DFT results

- LaMgGa in Imma, non-spin-polarized: DFT-r2SCAN formation energy from the elements -0.46 eV/atom
- Al2Ta4O13 in C2/m: DFT-PBE formation energy from the elements -2.88 eV/atom
- BaGa2GeTe6 in P1: DFT-r2SCAN formation energy from the elements -0.65 eV/atom
- Fe3CoRh2Si2 in P-4m2: DFT-r2SCAN formation energy from the elements -0.44 eV/atom
- zirconium(III) fluoride in P63/mcm: r2SCAN+rVV10 formation energy from the elements -3.45 eV/atom; vs observed: ZrF3 (phase not stated): formation enthalpy -1441.6 kJ/mol
- vysotskite (palladium monosulfide): r2SCAN+rVV10 formation energy from the elements -0.47 eV/atom; vs observed: formation enthalpy -75 kJ/mol (298 K, thermochemical tables)
- zinc perrhenate in P-3m1: r2SCAN+rVV10 formation energy from the elements -1.74 eV/atom
- molybdenum mononitride in P63/mmc: DFT-r2SCAN formation energy from the elements -0.46 eV/atom; vs observed: MoN (phase not stated): formation enthalpy -17 kcal/mol